Calculated properties

r²SCAN+D3(BJ)-ATM+SOC run on ZrSe (Cmcm) finished: DOS within ~0.4 eV of E_F = 0.366 states/eV per atom
r²SCAN+rVV10 run on cubic spinel MgV2O4, uniaxial strain ∥ [001]: +1.6%, transverse dimensions constant (remark: not the ground state) finished: DOS within ~0.4 eV of E_F = 0.509 states/eV per atom, near-E_F spin polarization = 99.64 %, largest atomic spin magnetic moment = 1.649 Bohr magnetons, elastic strain energy = 1.818 meV per atom, σ_uniaxial (tensile > 0) = 3.398 GPa [experiment: MgV2O4 (Fd-3m): ordered moment = 0.47 μB (for V, the component along c, at a low temperature, by neutron diffraction, on a single crystal)]
PBEsol run on YbAgRuSi2 (F222) finished: DOS within ~0.4 eV of E_F = 2.240 states/eV per atom, max. Γ phonon freq. (computed cell) = 439.4 cm-1, energy of mixing ΔE_mix (reference states: YbRu2Si2 and YbAg2Si2, both in space group I4/mmm) = 98.66 meV per atom
HSE06 run on CaNi2P2 (Fmmm), on the lattice of SmNi2P2 finished: DOS within ~0.4 eV of E_F = 0.333 states/eV per atom
PBEsol run on SrNiC (P42/mmc) finished: DOS within ~0.4 eV of E_F = 0.475 states/eV per atom, max. Γ phonon freq. (computed cell) = 781.8 cm-1
PBEsol run on Pt2SO (Fmmm) finished: DOS within ~0.4 eV of E_F = 0.224 states/eV per atom, Voigt–Reuss–Hill shear modulus = 32.69 GPa, VRH-averaged elastic modulus E = 91.93 GPa, max. Γ phonon freq. (computed cell) = 537.8 cm-1, energy of mixing ΔE_mix (reference states: PtS and PtO, both in space group P42/mmc) = 54.62 meV per atom, isotropic Poisson ratio (VRH) = 0.406
HSEsol run on Sc3HfTa2P6 (C2/m) finished: DOS within ~0.4 eV of E_F = 0.273 states/eV per atom
HISS run on Ba2ZnCdSn2 (C2/m) finished: DOS within ~0.4 eV of E_F = 0.190 states/eV per atom
HSE06 run on LaScS2 (P4/mmm) finished: DOS within ~0.4 eV of E_F = 0.506 states/eV per atom, max. Γ phonon freq. (computed cell) = 333.2 cm-1, energy of mixing ΔE_mix (reference states: ScS and LaS, both in space group Fm-3m) = 186.3 meV per atom
PBEsol run on Ti2NbMo3N6 (R3) finished: DOS within ~0.4 eV of E_F = 0.339 states/eV per atom, Voigt–Reuss–Hill shear modulus = 220.3 GPa, VRH-averaged elastic modulus E = 544.1 GPa, C11 = 544.7 GPa, C12 = 225.4 GPa, C13 = 189.6 GPa
SCAN run on Sr2PtCuP2 (Amm2) (remark: doubtful) finished: DOS within ~0.4 eV of E_F = 0.277 states/eV per atom
LDA run on LuZrRu2 (Fm-3m) finished: DOS within ~0.4 eV of E_F = 0.483 states/eV per atom, energy of mixing ΔE_mix (reference states: LuRu and ZrRu, both in space group Pm-3m) = -38.07 meV per atom
vdW-DF-cx+U run on Ba3CaRu2O9 (P-3m1) finished: DOS within ~0.4 eV of E_F = 0.623 states/eV per atom
MVS run on Ca2AlF8 (C2/m), shear strain of +1.5% between the [100] and [010] directions finished: DOS within ~0.4 eV of E_F = 1.072 states/eV per atom
PBEsol run on NiPt3Al8 (Pm-3m) finished: DOS within ~0.4 eV of E_F = 0.408 states/eV per atom, Voigt–Reuss–Hill shear modulus = 45.24 GPa, VRH-averaged elastic modulus E = 122.0 GPa, max. Γ phonon freq. (computed cell) = 341.3 cm-1, energy of mixing ΔE_mix (reference states: PtAl2 and NiAl2, both in space group Fm-3m) = 3.954 meV per atom, isotropic Poisson ratio (VRH) = 0.348
r²SCAN run on YMnIrGe2 (F222) finished: DOS within ~0.4 eV of E_F = 0.411 states/eV per atom, near-E_F spin polarization = 47.77 %, max. Γ phonon freq. (computed cell) = 281.1 cm-1, largest atomic spin magnetic moment = 3.573 Bohr magnetons